Simulation summary

formula & space group & system & functional & theoretical band gap [eV] & lab value \\
\hline
SeTeW & P-6m2 & - & PBE0@PBE & 1.81 & - \\
WSnO4 & Pnna & - & HSE06@PBE & 2.13 & band gap = 1.7 eV (α, approximate) \\
Sc2BGe2 & I4/mmm & - & DFT (PBEsol) & 0.00 & - \\
Cu & Fm-3m & +3% (110) biaxial strain & DFT (PBEsol) & 0.00 & unstrained Cu (Fm-3m): band gap = 0 eV (a metal, no gap) \\
LaO$_{3}$Y & P3m1 & -1.5% biaxial (10-10) strain at constant perpendicular cell length & HSE06@PBE & 5.90 & - \\
Na$_{2}$Te$_{4}$Zn$_{3}$ & P-43m & - & DFT-LDA & 0.98 & - \\
InGaTe2 & P3m1 & - & HSE03 & 0.57 & - \\
Si7C & C2/m & +0.75% biaxial strain in the (001) plane & DFT (PBEsol) & 0.00 & - \\
ordered ZnS$_{0.5}$Se$_{0.5}$ & P3m1 & +1% (0001) biaxial strain & hybrid DFT (HSE06) & 2.53 & - \\
Co$_{7}$Mo$_{3}$W$_{3}$ & R3m & under uniaxial strain of +3% in the [0001] direction, other dimensions fixed & DFT (PBE) & 0.00 & - \\
ordered AlP$_{0.5}$As$_{0.5}$ & R3m & -3% (0001) biaxial strain & HSE06@PBE & 1.71 & - \\
CdLu$_{2}$S$_{4}$ & Fd-3m & +1.6% (001) biaxial strain & HSE06@PBE & 2.14 & unstrained CdLu2S4 (Fd-3m): band gap = 2.5 eV (powder, 300 K, optical) \\